Computed values

InVO4 (Cmmm) by PW91 => mean atomic volume 11.7 Å^3/atom [expt.: InVO4 (Cmcm): volume = 13.53 Å³/atom (diffraction)]